DFT results

According to DFT-HSE06, PbGd2Br2 (P-3m1) has a computed band gap of 0.24 eV.

At the r2SCAN+rVV10 level, K2Cr2AsSe6 (C2/m) shows a computed band gap of 0.42 eV.

At the DFT-HSE06 level, BaUNbO6 (P-31c) shows a computed band gap of 3.30 eV.

At the r2SCAN+U+rVV10 level, K2CuBr4 (P4/mmm) shows a computed band gap of 1.05 eV.

In experiments on CdGa2S4 (I-4), the band gap is 3.44 eV. According to DFT-HSE06, defect chalcopyrite CdGa2S4 has a computed band gap of 3.30 eV.

At the r2SCAN+rVV10 level, Ba6Sb2N (Cmce) shows a computed band gap of 0.00 eV.

According to DFT-HSE06, Sr2CaBiO6 (R-3) has a computed band gap of 0.00 eV.

According to DFT-HSE06, Cs2RbCeF6 (P21/c) has a computed band gap of 3.82 eV.

According to DFT-HSE06, InGaThCl6 (P-31c) has a computed band gap of 4.24 eV.

At the DFT-HSE06 level, Rb2LiGaCl6 (P-3m1) shows a computed band gap of 4.74 eV.

At the DFT-r2SCAN level, MnFe4IrSi2 (P-4m2) shows a computed band gap of 0.00 eV.

At the r2SCAN+rVV10 level, Cu3(TeO3)2Cl2 (C2/m) shows a computed band gap of 1.06 eV.

According to DFT-r2SCAN, IrAl2 (Pnma) has a computed band gap of 0.00 eV.

According to DFT-HSE06, FrZnVP6O18 (P1) has a computed band gap of 3.47 eV.

In the lab, Bi3TiNbO9 (Cmc21) shows a band gap of 3.1 eV (undoped). According to DFT-r2SCAN, Bi3TiNbO9 (P21) has a computed band gap of 2.94 eV.

At the DFT-HSE06 level, Co2Pd2AsP (P4mm) shows a computed band gap of 0.00 eV.